Calculated properties

- gallium(II) selenide (GaSe) [P21/c, No. 14], (010) slab: r2SCAN+rVV10 ionisation energy 5.82 eV; vs measured: GaSe (P-6m2): ionisation energy = 5.4 eV (ultraviolet photoemission in ultrahigh vacuum)
- Mn2BeAl [F-43m, No. 216]: r²SCAN maximum local magnetic moment 3.27 μB, μ_0M_s 0.04 T, magnitude of the spin polarization at the Fermi level 16 %
- SrMo2O6 [P21/m]: r²SCAN (remark: the magnetic order is undecided) net magnetization 0.11 μ_B/atom
- SrScCoRuAg [Pm]: the learned potential PET-OMATPES, at its own relaxed structure and not DFT's V0 (MLIP-relaxed structure) 22.08 Å³ per atom, formation energy ΔEf with structures relaxed and evaluated by a machine-learned interatomic potential -0.230 eV/atom, MLIP energy above competing phases (MLIP-relaxed structures) 109 meV per atom
- Ba2ZnSb2 [Ibam, No. 72]: r2SCAN+rVV10 ρ 5.45 g/cm3, energy relative to competing phases -58 meV per atom, cohesive energy of the solid 3.41 eV/atom
- CrHfNSe2 [P21/m, No. 11]: r2SCAN+rVV10 atomic volume 17.4 Å³ per atom
- Ba6Ni3ScHfRuO18 [R3m, No. 160]: r2SCAN+U spin-spiral stabilization energy relative to the most stable collinear configuration 3.2 meV per magnetic atom, spin-spiral rotation angle per unit length 210 ° per nm, spin-spiral period 17 Å, deviation from collinearity of the nearest mutually rotated spins in the spin spiral 60 degrees
- Al3C2N [P3m1]: r²SCAN net magnetization 0.00 μ_B/atom